Q: What does r2SCAN+rVV10 give for CoGa3O6 (No. 187)?
A: The E_f is -1.83 eV/atom.

Q: What does r²SCAN give for NiCu6Sn (No. 59)?
A: The net magnetic moment μ is 0.00 Bohr magnetons per atom.

Task: estimate the r2SCAN+rVV10 result for lanthanum rhodium oxide (No. 62).
Answer: net magnetic moment μ 0.00 Bohr magnetons per atom

Q: What does r2SCAN+rVV10 give for InAlNbSe5 (No. 2)?
A: The mean atomic volume is 25.4 Å³ per atom.

Q: What does HSE06+D3 give for LaNbF7 (P21/c)?
A: The computed lowest direct bandgap is 3.97 eV and the crystal density is 5.14 g cm⁻³.

Task: estimate the r²SCAN result for Ba5GeN2 (Pm) (no spin).
Answer: crystal density 4.65 g cm⁻³, atomisation energy per atom 3.56 eV/atom and density of states at the Fermi level 0.469 per eV per atom

Task: estimate the r2SCAN+rVV10 result for YRuO4(O2)Cl (P2/m) (remark: the magnetic order is undecided).
Answer: max. atomic moment 0.33 Bohr magnetons, Js 0.08 T, Fermi-level spin polarization magnitude 100 % and energy of the lowest non-ferromagnetic order relative to the ferromagnetic state 1 meV per magnetic atom

Task: estimate the r²SCAN result for MgBe4O5 (No. 160).
Answer: shear modulus 120 GPa and E 298 GPa

Q: What does G0W0 from HSE06 with spin-orbit coupling give for Bi2Sb2Se2S (R-3m) (start: HSE06)?
A: The class margin from G₀W₀ quasiparticle energies is 1.03 eV, the signed inversion gap at the G0W0 level (negative when bands are inverted) is -1.24 eV and the lasting inversion energy from one-shot GW is -1.03 eV.

Task: estimate the HSE result for TiGeNOF9 (No. 198).
Answer: computed Eg 5.20 eV

Q: What does r²SCAN give for Ba2RuO6 (No. 2)?
A: The mean atomic volume is 16.5 Å³ per atom.

Q: What does r2SCAN+rVV10 give for ScTeI7 (No. 156)?
A: The E_f is -0.57 eV/atom.

Task: estimate the r²SCAN result for Ca2ZrO3 (No. 123).
Answer: computed Eg 0.00 eV

Task: estimate the r2SCAN+rVV10 result for CuInAlTe4 (No. 4).
Answer: crystal density 5.49 g cm⁻³, decomposition energy ΔEd (compound minus competing phases) 17 meV per atom and atomisation energy per atom 3.30 eV/atom

Q: What does r²SCAN give for 6H-perovskite Ba3BiIr2O9?
A: The crystal density is 8.45 g cm⁻³, the decomposition energy ΔEd (compound minus competing phases) is 7 meV per atom and the atomisation energy per atom is 5.08 eV/atom.

Q: What does r²SCAN give for YCrMoN4 (Cm)?
A: The crystal density is 4.92 g cm⁻³, the decomposition energy ΔEd (compound minus competing phases) is 120 meV per atom, the atomisation energy per atom is 5.55 eV/atom and the density of states at the Fermi level is 0.14 per eV per atom.

Task: estimate the r²SCAN result for Cu3Zn2O5 (No. 115).
Answer: crystal density 5.96 g cm⁻³ and atomisation energy per atom 3.96 eV/atom

Task: estimate the r²SCAN result for bismuth trioxide (No. 7).
Answer: mean atomic volume 16.8 Å³ per atom
Experiment gives Bi2O3 (P-421c) a volume of 16.88 Å³/atom (diffraction).

Task: estimate the HSE06 with spin-orbit coupling result for Cu3NbO4 (No. 121).
Answer: HSE06 direct–fundamental gap difference including SOC 0.06 eV and HSE06 band gap reduction due to spin-orbit coupling 0.02 eV

Q: What does r2SCAN+rVV10 give for SrHf2CoP4 (No. 11)?
A: The crystal density is 7.03 g cm⁻³, the decomposition energy ΔEd (compound minus competing phases) is 78 meV per atom, the atomisation energy per atom is 5.44 eV/atom and the density of states at the Fermi level is 0.33 per eV per atom.

Q: What does r2SCAN+U+rVV10 give for BiNi2TiO6 (No. 12)?
A: The crystal density is 6.11 g cm⁻³, the decomposition energy ΔEd (compound minus competing phases) is 306 meV per atom and the density of states at the Fermi level is 0.05 per eV per atom.

Q: What does r²SCAN give for ScCr2Zn (No. 123)?
A: The E_f is 0.01 eV/atom.

Q: What does r²SCAN give for Ca2Ag2SiO5 (No. 11)?
A: The crystal density is 3.99 g cm⁻³, the decomposition energy ΔEd (compound minus competing phases) is 143 meV per atom and the atomisation energy per atom is 5.11 eV/atom.

Q: What does r²SCAN give for Os6PtB7 (No. 187)?
A: The E_f is -0.20 eV/atom.